B1 Ga2 In1 P4 (space group No. 156), P3m1 order with 10% unlike pairs
functional: PET-MAD-S 1.6 (machine-learned potential)
volume: 19.3 Å³/atom

CuPt-ordered GaP<sub>0.5</sub>As<sub>0.5</sub> (space group No. 160)
functional: LDA
shear modulus (Hill average): 50.89 GPa
Young's modulus (Hill average): 126.3 GPa
elastic constant C11: 157.6 GPa
elastic constant C12: 47.60 GPa
elastic constant C13: 38.15 GPa

O9 Sr3 Ti2 Zr1 (space group No. 164), -3% uniaxial strain along [0001]
functional: LDA
volume: 12.1 Å³/atom

lithium metagermanate (space group No. 36), +1% biaxial strain in the (010) plane, other dimensions held
functional: HSE06@PBE
calculated band gap: 5.32 eV
observed: unstrained Li2GeO3 (Cmc21): optical gap 6.0 eV

Hf1 O4 Sn1 (space group No. 65)
functional: MS2
remark: without LO-TO splitting
top optical phonon: 779 cm-1

Fe6 Ge3 Lu1 Si3 (space group No. 187), spins ferromagnetic
functional: r2SCAN
net moment: 0.92 μB/atom

ordered Ta<sub>0.2</sub>Nb<sub>0.8</sub>C (space group No. 166)
functional: PBE
energy of formation: -0.63 eV/atom

C1 Nb2 Zr1 (space group No. 194)
functional: PBE
density of states within about 0.2 eV of the Fermi level: 1.053 states/eV per atom

Cu1 K1 O1 (space group No. 139)
functional: HSE06
calculated band gap: 2.94 eV

ordered Ta<sub>0.5</sub>Nb<sub>0.5</sub>C (space group No. 187)
functional: LDA
density of states within about 0.4 eV of the Fermi level: 0.745 states/eV per atom

Br1 Cl1 V1 (space group No. 8)
functional: MACE-MPA-0+D3(BJ) (machine-learned potential)
remark: doubtful
energy of formation: -1.15 eV/atom

Co1 Ru1 (space group No. 65)
functional: MACE-MPA-0 (machine-learned potential)
volume: 13.0 Å³/atom

O6 Ti3 V1 (space group No. 146), +0.75% uniaxial strain along [11-20]
functional: MACE-MPA-0 (machine-learned potential)
energy relative to the unstrained cell: 0.262 meV/atom
uniaxial stress, positive in tension: 1.062 GPa

ordered MgS<sub>0.5</sub>Se<sub>0.5</sub> (space group No. 160)
functional: PW91
shear modulus (Hill average): 17.47 GPa
Young's modulus (Hill average): 46.92 GPa
elastic constant C33: 83.77 GPa
elastic constant C44: 15.06 GPa
transverse speed of sound in a polycrystal: 2.590 km/s

Ca1 Mn1 O2 S1 (space group No. 123), at 2 GPa
functional: PBE
net moment: 0.00 μB/atom

Mo2 Ni3 P1 (space group No. 194)
functional: r2SCAN
density of states within about 0.4 eV of the Fermi level: 0.805 states/eV per atom